Calculated properties

TaGa (space group Cmcm, #63) was studied in MS0, where its volume equals 15.9 Å³ per atom.
TiZn2 (space group P-62m, #189) was studied in SevenNet-0 (machine-learned potential), where its volume equals 15.0 Å³ per atom. In experiments on TiZn2 (P63/mmc), the volume is 15.19 Å³/atom (diffraction).
TiGeSi (space group Cmmm, #65) was studied in PET-OMat-S (machine-learned potential), where its volume equals 15.4 Å³ per atom.
Within GAM, PbCdSn2Se4 (space group P2/m, #10) is found to have a volume of 29.8 Å³ per atom.
K2SCl4 (space group I4/mmm, #139) was studied in HSE, where its volume equals 30.5 Å³ per atom.
KRb3Mg4Bi4 (space group I4mm, #107) was studied in GGA-PBEsol, where its volume equals 34.6 Å³ per atom.
delafossite silver aluminate (space group R-3m, #166) (under an applied pressure of 6 GPa) was studied in vdW-DF, where its volume equals 11.4 Å³ per atom. When AgAlO2 (P63/mmc) at ambient pressure is measured, the volume is 11.09 Å³/atom (diffraction).
Within r²SCAN, KNa4CuO2Se (space group P4/mmm, #123) (uniaxial [001] strain of -3%) is found to have a volume of 20.3 Å³ per atom.
Within r2SCAN+SOC, Sn4S3Se (space group I4/mmm, #139) is found to have a volume of 25.2 Å³ per atom.
Rh5Au (space group P4/mmm) was studied in PET-OMat-S (machine-learned potential), where its volume equals 14.7 Å³ per atom.
NbMoN (space group Pmn21, #31) was studied in HISS, where its volume equals 12.4 Å³ per atom.
Cu2SiS3 (space group Imm2) (-1.5% biaxial strain in the (010) plane) was studied in HSE, where its volume equals 17.5 Å³ per atom.
Within DFT-LDA, strontium oxide (space group P4/nmm, #129) is found to have a volume of 15.5 Å³ per atom. In the lab, SrO (Fm-3m) shows a volume of 17.19 Å³/atom (298 K, diffraction).
Zr2Nb2Zn (space group I4/mmm) was studied in r²SCAN, where its volume equals 19.2 Å³ per atom.
Hf4SiGe3 (space group Pm, #6) was studied in GGA-PBEsol, where its volume equals 17.5 Å³ per atom.
Within PET-MAD-S 1.6 (machine-learned potential), Cs2CaMgP2 (space group P-4m2, #115) is found to have a volume of 31.9 Å³ per atom.